Calculated properties

tetragonal Cu2BaPI [I4mm], on the lattice of BaCu2PBr | PBE+D3 | calculated energy gap 0.26 eV
LuNbO4 [P-4m2], at 7.5 GPa | mBJ | calculated energy gap 2.04 eV
orthorhombic MnCu3Cs2O4 [Ibam] | PBE+U | maximum local spin moment 4.480 μ_B
karrooite (magnesium dititanate) [Cmcm], -2% biaxial strain in the (001) plane | rigid-ion Morse (force field) | strain energy per atom 10.65 meV/atom | average in-plane normal stress (+ tensile, − compressive) -7.526 GPa
zinc-blende aluminium arsenide, -3% biaxial strain in the (001) plane | PET-OMat-S (machine-learned potential) | average volume per atom 22.8 Å3/atom [experiment: unstrained AlAs (F-43m): volume = 22.67 Å³/atom (diffraction)]
tetragonal SnPbO2 [P4/nmm], +0.8% biaxial strain in the (001) plane | DFT (r2SCAN) | calculated energy gap 1.03 eV
AuIn [P-3m1] | DFT-PBEsol (remark: doubtful) | mean magnitude of the group velocity on the Fermi surface 8.537 10⁵ m/s
tetragonal Cu2BaO2 [I4_1/amd], -4.5% biaxial strain in the (100) plane | DFT (r2SCAN) | conduction-band effective mass 0.34 m_0